Computed values

trigonal TiMgTeO6 (#149)
functional: r2SCAN+U
shear modulus G: 68 GPa
Young's modulus of elasticity: 173 GPa

cubic Sn4Pd4CoZr4 (#215)
functional: r²SCAN
largest atomic magnetic moment: 1.82 μ_B
spontaneous magnetization: 0.00 T
Fermi-level spin polarization magnitude: 0.00 %
E(lowest non-FM order) − E(FM): -10 meV per magnetic atom

monoclinic MgCuCsF6 (#8)
functional: r2SCAN+U
shear modulus G: 36 GPa
Young's modulus of elasticity: 90 GPa

monoclinic Sn24MgS53 (#8)
functional: r2SCAN+rVV10
volume per atom: 24.2 A^3/atom

tetragonal IrSr3O5 (#127)
functional: r²SCAN
formation enthalpy: -2.35 eV per atom

orthorhombic Pd14Co2S7 (#42), double counting: fixed, bands: pbesol, kelvin: 600
functional: PBEsol+DMFT at 600 K with a fixed double counting, paramagnetic
DMFT gap in the paramagnetic phase: 0.0 eV
DMFT mass enhancement: 2.01
Sommerfeld coefficient γ per formula unit from DMFT: 98.6 mJ/(mol K²)
DMFT long-time local moment along one axis in the paramagnetic state, maximum over sites: 1.29 μ_B
max. local √⟨m_z²⟩ (DMFT): 1.78 μ_B

K3FeMo2O9 (Cmcm)
functional: r²SCAN
volume per atom: 17.8 A^3/atom

cubic V2Al3Y3O12 (#230)
functional: r2SCAN+U
ρ: 4.70 g cm⁻³
energy above the lowest-energy combination of other phases: -4 meV per atom

brezinaite (Cr3S4)
functional: r²SCAN
bulk elastic modulus: 70 GPa

monoclinic Hf2CdO5 (#9), (11-1) slab
functional: r²SCAN
surface energy σ: 1.26 J/m^2

WC-type rhenium monocarbide
functional: r²SCAN
shear modulus G: 256 GPa
Young's modulus of elasticity: 643 GPa

orthorhombic Ni2La3SrN4 (#38)
functional: GGA-PBEsol
bulk elastic modulus: 110 GPa

tetragonal Fe3ErN4 (#121)
functional: r²SCAN
ρ: 7.65 g cm⁻³
energy above the lowest-energy combination of other phases: 115 meV per atom
D(EF): 0.28 per eV per atom

orthorhombic Sn4CrTi (#22)
functional: r²SCAN
ρ: 7.30 g cm⁻³
energy above the lowest-energy combination of other phases: 94 meV per atom
cohesive energy (E_coh): 3.57 eV per atom
D(EF): 0.55 per eV per atom

tetragonal CrTeBr (#109)
functional: r2SCAN+rVV10
total magnetic moment per atom: 1.00 μB per atom

monoclinic VAg2LiO4 (#13)
functional: r²SCAN
ρ: 5.15 g cm⁻³
energy above the lowest-energy combination of other phases: 33 meV per atom
cohesive energy (E_coh): 4.58 eV per atom

cubic CdLi2Ge (#225)
functional: r²SCAN
bulk elastic modulus: 45 GPa

rhombohedral Cr16CoBeCd6S32 (#160)
functional: r²SCAN
total magnetic moment per atom: 0.80 μB per atom

monoclinic VSnO2 (#14)
functional: r2SCAN+U+rVV10
remark: the magnetic order is undecided
largest atomic magnetic moment: 1.48 μ_B
spontaneous magnetization: 0.00 T
Fermi-level spin polarization magnitude: 0.00 %
E(lowest non-FM order) − E(FM): 0.0 meV per magnetic atom

FeAl (P4/mmm)
functional: r²SCAN
formation enthalpy: -0.25 eV per atom
measured: FeAl (Pm-3m): formation enthalpy -50 kJ/mol (thermochemical measurement)

LiI (P63/mmc)
functional: HSE
calculated direct gap Eg^dir: 5.27 eV
measured: LiI (Fm-3m): band gap 5.9 eV

monoclinic Pd11Ni3Sb2 (#12)
functional: r²SCAN
remark: the magnetic order is undecided
total magnetic moment per atom: 0.16 μB per atom

CsVF3 (P63mc)
functional: r2SCAN+U
volume per atom: 16.7 A^3/atom

monoclinic Mo3Cr2N6 (#8)
functional: HSE
calculated direct gap Eg^dir: 0.28 eV